Computed values

- hafnium platinum sulfide HfPtS$_4$ [P1, #1], pressure: 1.5 GPa: rev-vdW-DF2 V/N 20 Å3/atom
- C16H8N2 [P-1], at 1.5 GPa: rVV10 V/N 9 Å3/atom; vs experimental value: C16H8N2 (P-1) at ambient pressure: volume 10.40 Å³/atom (293 K, diffraction)
- zirconium titanium silicide ZrTiSi$_3$ [Cmmm, #65]: PET-OMat-S (machine-learned potential) V/N 17 Å3/atom
- Ag8Al3Ga3 [Pm], Pm order with 42% unlike pairs: DFT-PBEsol V/N 16 Å3/atom
- GeSi$_4$Sn$_5$ [Cm, #8]: MACE-MPA-0 (machine-learned potential) V/N 27 Å3/atom
- HfPd6Al [Amm2]: DFT (r2SCAN) V/N 15 Å3/atom
- SeO2 [Cc]: HSE06+D3 V/N 17 Å3/atom; vs experimental value: SeO2 (P42/mbc): volume 14.65 Å³/atom (173 K, diffraction)
- zirconium oxide Zr$_3$O [R32, #155]: DFT (r2SCAN) V/N 18 Å3/atom; vs experimental value: Zr3O (R-3c): volume 17.83 Å³/atom (diffraction)
- Co2AuSn [P4/mmm], +2% biaxial strain in the (100) plane: DFT (LDA) V/N 14 Å3/atom
- NbWS2Se2 [Pm], +1.6% biaxial strain in the (001) plane: r2SCAN+D3(BJ) V/N 20 Å3/atom
- gold molybdenum oxide Au$_2$MoO$_4$ [Fd$\bar{3}$m, #227]: hybrid DFT (HSE06) V/N 15 Å3/atom
- C$_3$HfSiTa$_2$ [R3m, #160]: DFT (r2SCAN) V/N 12 Å3/atom
- niobium ruthenium oxide NbRu$_3$O$_8$ [C2/m, #12], -1% (001) biaxial strain: DFT (r2SCAN) V/N 11 Å3/atom
- As$_2$Ga$_5$N$_3$ [Cm, #8]: SOGGA V/N 15 Å3/atom
- Ir$_3$Mn$_4$Rh$_4$RuSi$_4$ [P$\bar{4}$3m, #215]: DFT (r2SCAN) V/N 13 Å3/atom
- GePtSiTi$_2$ [I4/m, #87]: PET-OMat-S (machine-learned potential) V/N 15 Å3/atom